Simulation summary

trigonal Pb5 Sn1 Te6 (P-3m1) was studied in GFN1-xTB (tight binding), where its bulk modulus equals 98 GPa.
tetragonal Nb1 O4 Sc1 (I4_1/a) (lattice fixed to that of LuNbO4) was studied in HSE06, where its mean distance to the nearest neighbour equals 1.940 Å and its mean distance from the Sc site to its 8 nearest neighbours equals 2.307 Å.
Within MACE-MPA-0 (machine-learned potential), monoclinic K2 Li2 O4 Pb1 (C2/m) (remark: without LO-TO splitting) is found to have a highest zone-center phonon of 553 cm⁻¹.
rhombohedral C1 Si1 Sn1 Ti1 (R3m) was studied in r²SCAN (remark: without LO-TO splitting), where its highest zone-center phonon equals 864 cm⁻¹.
Within MACE-MPA-0 (machine-learned potential), monoclinic Fe2 Mn2 Pd1 Pt1 (P2/m) (remark: not the ground state) is found to have a bulk modulus of 105 GPa.
Within PBEsol, monoclinic Al3 As4 In1 (Pm) is found to have a mean distance from the As site to its 4 nearest neighbours of 2.504 Å.
Within LDA, trigonal Cl1 Ir1 O1 (P3m1) (remark: doubtful: it relaxed to a cell whose proportions differ from the given one's by over 8%) is found to have a volume of 13.6 Å³ per atom.
In5GaP6 (P-4m2) was studied in PET-MAD-S 1.6 (machine-learned potential) (remark: without LO-TO splitting), where its highest zone-center phonon equals 351 cm⁻¹.
Within BLYP, triclinic Cd2 Mg2 S3 Se1 (P1) is found to have a volume of 26.1 Å³ per atom.
BaHgSe2 (Amm2) was studied in EV93, where its hole mass (harmonic mean over directions) equals 0.801 m_e.
monoclinic Mg2 N4 Ti1 Zr1 (P2/m) was studied in AM05, where its calculated band gap equals 0.56 eV.
Within PBEsol, beta-MoGe2 (I4/mmm) (+4.5% shear strain between [001] and [100]) is found to have a lowest optical phonon at the zone centre (negative if imaginary) of 177.5 cm⁻¹.
tetragonal Ti2 W1 (I4/mmm) (biaxially strained by -1.5% in the (001) plane) was studied in SevenNet-0 (machine-learned potential) (remark: without LO-TO splitting), where its highest zone-center phonon equals 254 cm⁻¹.
C15 ScNi2 was studied in r²SCAN, where its electron-phonon coupling constant λ equals 0.263 and its electrons' mean free path at 300 K equals 5.754 nm.
Within MACE-MPA-0 (machine-learned potential), Hf6N2O (P-31m) is found to have an elastic constant C44 of 91.04 GPa, a Poisson's ratio (Hill average) of 0.293, a longitudinal speed of sound in a polycrystal of 5.001 km/s, a transverse speed of sound in a polycrystal of 2.708 km/s and an elastic Debye temperature of 361.7 K.
Within r²SCAN, tetragonal Ga1 In3 Sb4 (I-42m) is found to have a volume of 33.5 Å³ per atom.
trigonal Ce1 Co1 Ir1 O6 (P312) was studied in HSE06, where its volume equals 11.7 Å³ per atom.
tetragonal Ca1 P2 Pd2 (P4/mmm) was studied in PBEsol, where its resistivity times mean free path, ρλ (in the basal plane) equals 16.69 10⁻¹⁶ Ω m², its resistivity times mean free path, ρλ (along c) equals 13.59 10⁻¹⁶ Ω m², its Poisson's ratio (Hill average) equals 0.331, its longitudinal speed of sound in a polycrystal equals 5.321 km/s, its transverse speed of sound in a polycrystal equals 2.675 km/s and its elastic Debye temperature equals 351.0 K. When Ca1 P2 Pd2 (I4/mmm) is measured, the Debye temperature is 278 K (single crystal, calorimetric, relaxation calorimetry).
Within HSE06, monoclinic Be1 Br1 Cl3 Cu2 (Cm) (under biaxial strain of -2.4% in the (010) plane, other dimensions fixed) is found to have a calculated band gap of 3.94 eV.
Within HSEsol, K2WOCl5 (I4mm) (on the lattice of Rb2WOCl5) is found to have a calculated band gap of 0.00 eV.
Within N12, MnS2 (R-3m) (+2.4% biaxial strain in the (0001) plane) is found to have a magnetic moment of 0.99 μB per atom.
tetragonal Co4 Ge3 Ti1 (I4/mmm) was studied in r²SCAN, where its magnetic moment equals 0.48 μB per atom.
Within BEEF-vdW, orthorhombic In1 K1 Se1 (Cmcm) is found to have a formation energy of -0.83 eV per atom.
wolframite-type NiMoO4 (P2/c) (-1% biaxial strain in the (001) plane) was studied in MACE-MPA-0+D3(BJ) (machine-learned potential) (remark: not the ground state; without LO-TO splitting), where its highest zone-center phonon equals 825 cm⁻¹. In the lab, unstrained NiMoO4 (P2/c) shows a highest zone-centre phonon of 852 cm⁻¹ (polycrystal, 295 K, Raman spectroscopy).
Within BLYP, NaSr2CsCl6 (R3) is found to have a volume of 35.4 Å³ per atom.
Within vdW-DF3-opt2, monoclinic Ga1 N4 Sc2 Y1 (C2/m) (lattice fixed to that of Sc2InGaN4) is found to have a calculated smallest direct gap of 1.176 eV.
Tl2PdO2 (Cmc21) was studied in r²SCAN (remark: doubtful), where its lattice constant c equals 12.14 Å.
RuCu4 (I4/mmm) was studied in PET-MAD-S 1.6 (machine-learned potential), where its bulk modulus equals 162 GPa.
monoclinic Cu2 S2 Si1 Te2 Zn1 (C2) (biaxially strained by +0.75% in the (001) plane) was studied in r2SCAN+D4+SOC, where its volume equals 21.8 Å³ per atom.
orthorhombic Ba2 Br5 (Ibam) (biaxially strained by -1.5% in the (001) plane) was studied in PBEsol, where its calculated band gap equals 0.00 eV.
Within r²SCAN, tetragonal Br5 Nb1 Rb2 Se1 (I4mm) (remark: doubtful) is found to have an electron effective mass of 1.47 electron masses.
Within PBEsol, Ti2AgAl3 (Cmmm) (+1.5% biaxial strain in the (010) plane, other dimensions held) (remark: without LO-TO splitting) is found to have a highest zone-center phonon of 318 cm⁻¹.